First-principles data

Crystal	Symmetry	System	Functional	Remark	Calculated Eg^dir [eV]	measured
sinoite (disilicon dinitride oxide)	-	(010) in-plane biaxial strain of -1.5%	PBE0@PBE	-	7.529	-
In2PAs	Pmn21	+1% uniaxial strain along [100]	RPBE	doubtful: the gap is so narrow that the bands may be crossed or inverted	0.055	-
trigonal WMoS3Te	No. 156	(0001) in-plane biaxial strain of -1.5%	GW (G₀W₀@LDA)	-	1.376	-
orthorhombic Si3Ge2C3	No. 35	(001) in-plane biaxial strain of -1.5%	HSE06	-	0.213	-
SnBrI	-	ultrathin sheet	HSEsol	-	3.290	-
Al3As2Sb	P3m1	+4.5% shear strain between [11-20] and [1-100]	PBEsol	-	0.427	-
Pb2HfTiO6	P4mm	-	HSE06	-	3.923	-
orthorhombic HfZr2TiO8	No. 25	-	PBE	-	2.350	-
monoclinic ordered Sc0.5Al0.5N	No. 8	-	PW91	-	2.653	-
BiFe2AlO6	R3	-	AM05	-	0.511	-
cubic perovskite barium zirconate	-	lattice fixed to that of SrZrO3	GW (G₀W₀@PBEsol)	-	5.042	unstrained BaZrO3 (cubic perovskite, Pm-3m): smallest direct gap 4.86 eV (UV-visible transmittance)
In2S3	R-3m	-0.75% biaxial strain in the (0001) plane	r2SCAN+rVV10	-	1.367	unstrained In2S3 (β, I41/amd): smallest direct gap 2.0 eV (300 K, optical)
monoclinic BiGaS3	No. 11	lattice fixed to that of BiInS3	PBE0@PBE	-	2.438	-
orthorhombic GeSi2O6	No. 21	-	PBE0@PBE	-	7.374	-
trigonal HfPtS2Se2	No. 156	-	PBEsol	-	1.067	-
orthorhombic Rb2Pd3Se4	No. 70	-	AM05	-	1.021	-
YScIn2N4	Pmm2	-	optB88-vdW	-	1.209	-
Ag8SnSe6	Pmn21	+1.5% biaxial strain in the (001) plane	r2SCAN	-	0.350	unstrained Ag8SnSe6 (Pmn21): band gap 0.8 eV (powder, optical absorption)
orthorhombic Cd3SeTe2	No. 44	lattice fixed to that of Hg3SeTe2	HSE03	-	1.030	-
wurtzite MgO	P63mc	-3% biaxial strain in the (11-20) plane	HSE06	-	5.077	unstrained MgO (rocksalt, Fm-3m): band gap 7.67 eV (direct)
cubic BaClI	No. 216	-	GW (G₀W₀@LDA)	-	6.516	-
sphalerite (zinc sulfide)	-	(111) in-plane biaxial strain of +2%	HSE06	-	2.685	unstrained ZnS (cubic, F-43m): band gap 3.68 eV (298 K)
trigonal TiSnS4	No. 164	at 2 GPa	TASK	-	0.711	-
trigonal ordered Sn0.25Si0.75O2	No. 156	lattice fixed to that of GeSi3O8	BLYP	-	3.779	-
ScN	P63/mmc	+3.38% shear strain between [0001] and [1-100]	HSE06	-	2.238	unstrained ScN (rock-salt, Fm-3m): smallest direct gap 2.1 eV
3C-gallium phosphide	-	-	HSE06+D3(BJ)	-	2.566	smallest direct gap 2.78 eV (298 K, at zone centre)
NaCl-type rubidium bromide	-	-	revPBE+D3(BJ)	-	4.464	band gap 7.2 eV (rock salt, mostly low-temperature values)
nantokite (copper(I) chloride)	-	zinc-blende starting geometry	PBEsol+D3(BJ)	-	1.058	band gap 3.35 eV (298 K, direct)
hexagonal BaSrMn2O6	No. 187	ferromagnetic (0001) planes stacked antiferromagnetically	r2SCAN	-	2.775	-
Cd2SnO4	Pbam	-	LDA	-	0.277	-
InAlO3	R3c	+1.5% biaxial strain in the (0001) plane, other dimensions held	PBE0@PBE	-	4.332	-
Pb2STe	P4/nmm	at 3 GPa	LDA	-	0.184	-